Computed values

Within r²SCAN, Sr3Mg2P4 (C2/m) is found to have a lattice constant a of 16.02 Å, a lattice constant b of 4.337 Å, a lattice constant c of 6.847 Å, a density of 3.275 g/cm³, a mean distance to the nearest neighbour of 2.668 Å and a β of the conventional cell of 111.9 °. As1 B2 In2 P3 (P3m1) was studied in r2SCAN+rVV10, where its lattice constant a equals 3.106 Å, its lattice constant c equals 17.14 Å, its density equals 4.860 g/cm³ and its mean distance to the nearest neighbour equals 2.123 Å. Within r²SCAN, As1 O6 Pt1 Tl1 (P312) is found to have a lattice constant a of 5.083 Å, a lattice constant c of 4.721 Å, a density of 8.966 g/cm³ and a mean distance to the nearest neighbour of 1.915 Å. Within r²SCAN, Al4 Ir1 Ni2 Ru1 (Pmm2) (+1.5% biaxial strain in the (001) plane) is found to have a lattice constant a of 3.027 Å, a lattice constant b of 4.174 Å, a lattice constant c of 8.130 Å, a density of 8.383 g/cm³, a mean distance to the nearest neighbour of 2.501 Å and a shortest distance from Ir to its first shell of neighbours of 2.532 Å. Within r²SCAN, Ga2 V1 Zn1 (I4̄m2) (+1.2% uniaxial strain along [001]) is found to have a lattice constant a of 3.636 Å, a lattice constant c of 8.700 Å, a density of 7.385 g/cm³, a mean distance to the nearest neighbour of 2.571 Å, a shortest distance from Zn to its first shell of neighbours of 2.571 Å and a longest distance from Zn to its first shell of neighbours of 2.835 Å. Within r²SCAN, Cu2 Ge1 S3 (Imm2) (at 5 GPa) is found to have a lattice constant a of 3.672 Å, a lattice constant b of 10.92 Å, a lattice constant c of 5.189 Å, a density of 4.725 g/cm³, a mean distance to the nearest neighbour of 2.210 Å and a shortest distance from S to its first shell of neighbours of 2.183 Å. Measurements on Cu2 Ge1 S3 (low-temperature) at ambient pressure find a density of 4.46 g/cm³. CrPt6Cu (Fm-3m) (at 4 GPa) was studied in GGA-PBEsol, where its lattice constant a equals 7.656 Å, its density equals 19.04 g/cm³, its mean distance to the nearest neighbour equals 2.707 Å, its shortest distance from Cr to its first shell of neighbours equals 2.707 Å, its longest distance from Cr to its first shell of neighbours equals 2.707 Å and its change in volume equals -1.468 %. Co2 Fe1 Ni2 (R3m) (+1.5% biaxial strain in the (0001) plane) was studied in GGA-PBEsol, where its lattice constant a equals 2.487 Å, its lattice constant c equals 30.13 Å, its density equals 8.986 g/cm³, its mean distance to the nearest neighbour equals 2.461 Å, its shortest distance from Fe to its first shell of neighbours equals 2.477 Å and its longest distance from Fe to its first shell of neighbours equals 2.497 Å. Ni2 S3 (R3̄m) (at 4.5 GPa) was studied in r2SCAN+rVV10, where its lattice constant a equals 3.334 Å, its lattice constant c equals 43.97 Å, its density equals 5.028 g/cm³ and its mean distance to the nearest neighbour equals 2.197 Å. Cl3 Ge1 H4 N1 (R3) was studied in HSE06+D3, where its lattice constant a equals 7.111 Å, its lattice constant c equals 11.32 Å, its density equals 1.980 g/cm³ and its mean distance to the nearest neighbour equals 1.587 Å. Within HSE06, Ba1 O3 Sb1 (C2/m) (+2.25% uniaxial strain along [001]) is found to have a lattice constant a of 10.40 Å, a lattice constant b of 5.931 Å, a lattice constant c of 6.136 Å, a density of 6.671 g/cm³, a mean distance to the nearest neighbour of 2.192 Å and a shortest distance from Sb to its first shell of neighbours of 2.003 Å. Within r²SCAN, Sc8SnP6 (R-3) (at 1.5 GPa) is found to have a lattice constant a of 6.504 Å, a lattice constant c of 26.10 Å, a density of 3.460 g/cm³, a mean distance to the nearest neighbour of 2.583 Å and a mean distance from the Sn site to its 6 nearest neighbours of 2.755 Å. Within r²SCAN, Ag3 Mn1 Sc3 Se8 (R3̄m) is found to have a lattice constant a of 7.694 Å, a lattice constant c of 20.07 Å, a density of 5.544 g/cm³ and a mean distance to the nearest neighbour of 2.664 Å. C₁₄H₁₄B₂N₂O₁₂Pt (P1̄) was studied in r2SCAN+D3(BJ) (remark: doubtful: two programs disagree under rVV10), where its lattice constant a equals 3.597 Å. Within r2SCAN+D3(BJ), C7H9NO2S (P1) is found to have a lattice constant a of 5.007 Å, a lattice constant b of 8.175 Å, a lattice constant c of 9.680 Å, a density of 1.506 g/cm³ and a mean distance to the nearest neighbour of 1.160 Å. Experiment gives it a = 5.156, b = 8.325, c = 9.858 Å (single crystal, 295 K, single-crystal X-ray diffraction, on the paper's own axes). HfTi3CN2 (P1) (-1.6% uniaxial strain along [100]) was studied in r²SCAN, where its lattice constant a equals 5.786 Å, its lattice constant b equals 5.950 Å, its lattice constant c equals 6.110 Å, its density equals 7.417 g/cm³, its mean distance to the nearest neighbour equals 2.093 Å and its shortest distance from C to its first shell of neighbours equals 2.081 Å.